WMoSe4 in Pmma, No. 51 by HSE06@PBE → calculated band gap 1.3 eV [lab value: Mo0.5W0.5Se2 (monolayer, P63/mmc): optical gap = 1.57 eV (monolayer, 300 K, photoluminescence)]
zircon-type hafnium silicate, (110) face, 9.4 Å film by AM05 (remark: doubtful: it includes the strain energy of another functional's geometry) → surface energy 1.2 J/m2
α-quartz germanium dioxide in P3221, No. 154, (0001) face, 5.7 Å film by r2SCAN meta-GGA → ionization potential 8.5 eV
Co2PtPd in Pmmm, No. 47, (110) face, 4.4 Å film by DFT (PBE) → magnetic moment 1.2 μB/atom
tin carbide in P63mc, No. 186, neutral carbon monovacancy (site 2 of 3), 36-atom cell by DFT (PBEsol) → calculated gap between filled and empty levels 0.000 eV
Li2CdSiO4 in C2221, No. 20 by HSE06@PBE → calculated band gap 4.4 eV
Heusler ScAu2In, (110) face, 4.7 Å film by r2SCAN meta-GGA → work function 4.2 eV
ScNbC2 in R-3m, neutral Sc vacancy, under +1% of biaxial strain in the (0001) plane ({111} on the underlying cubic axes), 28-atom cell by DFT (PBEsol) → mean outward shift of the defect site's first shell of neighbours 0.062 Å, largest shift of a host atom 0.065 Å
In2AlGaSe2Te2 in Pm, No. 6, ultrathin sheet, 1 layer by HSE06@PBE → calculated band gap 1.9 eV
IrCS4 in P21/c, No. 14, (010) face, 11.3 Å film by DFT (PBEsol) → surface energy 0.6 J/m2
NaLi2N3O6 in Imm2, No. 44 by DFT (PBE) → mean electronic relative permittivity 2.467, long-wavelength refractive index (mean over directions) 1.571
Ni in Fm-3m by DFT (PBEsol) → elastic constant C44 151.0 GPa, largest spin moment on one atom 0.673 μB, Poisson's ratio (Hill average) 0.293, longitudinal speed of sound in a polycrystal 6.348 km/s, transverse speed of sound in a polycrystal 3.433 km/s, elastic Debye temperature 522.8 K [lab value: C44 = 123 GPa (single crystal, mean of published measurements), ordered moment = 0.6 μB (fcc, for Ni, 0 K, neutron diffraction), Poisson's ratio = 0.3 (fcc), longitudinal speed of sound = 5630 m/s (from measured elastic properties), transverse speed of sound = 3000 m/s (298 K), Debye temperature = 450 K (face-centered cubic, calorimetric, low-temperature specific heat)]